{"formula": "ordered Hf₀.₅Zr₀.₅Ge₂SiO₈", "sg": "C2/m", "case": "-0.75% (001) biaxial strain", "xc": "PET-MAD-S 1.6 (machine-learned potential)", "volume [Å³/atom]": 10}
{"formula": "MoSi2-type CuHf₂", "sg": "I4/mmm", "xc": "optB86b-vdW", "formation energy [eV/atom]": -0.2}
{"formula": "rhombohedral sodium niobium oxide", "sg": "R3c", "xc": "PBEsol", "volume [Å³/atom]": 12, "lab value": "volume = 11.93 Å³/atom (84 K, diffraction)"}
{"formula": "ordered MgGe₀.₅Si₀.₅O₃", "sg": "R3", "xc": "PBE", "lowest optical phonon at the zone centre (negative if imaginary) [cm⁻¹]": 229.1}
{"formula": "LuTaO4", "sg": "P-4m2", "case": "at 15 GPa", "xc": "PET-OMAD-S (machine-learned potential)", "volume [Å³/atom]": 10, "lab value": "LuTaO4 (P2/c) at ambient pressure: volume = 11.92 Å³/atom (diffraction)"}
{"formula": "ordered Sn₀.₅Ge₀.₅Te", "sg": "Pmn2₁", "case": "pressurized to 2 GPa", "xc": "LDA", "density of states at the Fermi level [states/eV per atom]": 0.067}
{"formula": "NaHF₂ (sodium hydrogen fluoride)", "sg": "R3̄m", "xc": "PBE", "calculated band gap [eV]": 6.8}
{"formula": "BGa₂N₄Sc", "sg": "Pm", "xc": "LAK", "hole mass (harmonic mean over directions) [m_e]": 0.476}